Computed values

Formula	Space group	Case	Functional	Remark	Result	measured
SbB₅N₆	P6̄m2	-	PBE+D3(BJ)	-	mean density of states in a window of roughly ±0.4 eV centred on EF 0.155 states/eV per atom	-
FeCoPtNi₅	P4/mmm	-	GGA-PBE	-	magnetization M 1.02 μB/atom	-
ZrSnO₄	Cmmm	under biaxial strain of -1% in the (010) plane	MACE-MPA-0 (machine-learned potential)	-	E(ε) − E(0) 4.147 meV/atom; mean in-plane normal stress in the tension-positive convention -5.175 GPa	-
TaWS2Se2	-	sheet	GGA-PBEsol	doubtful	work function 5.60 eV	-
cubic KCdF₃	-	-	LDA	-	volume 15.9 Å3/atom	KCdF3 (Pnma): volume = 16.13 Å³/atom (diffraction)
FeNbAs₂Cl₂	P6̄m2	+2% biaxial strain in (0001), no Poisson relaxation	GGA-PBE	-	mean density of states in a window of roughly ±0.2 eV centred on EF 0.587 states/eV per atom; spin polarization near the Fermi level 24.86 %; largest local spin magnetic moment μ_spin 0.443 μB	-
Sr₂BiNbO₆	Amm2	-	r²SCAN+rVV10	-	volume 22.4 Å3/atom	-
CoAuSn8	C222	-1% uniaxial strain along [100]	GGA-PBEsol	-	calculated Eg 0.00 eV	-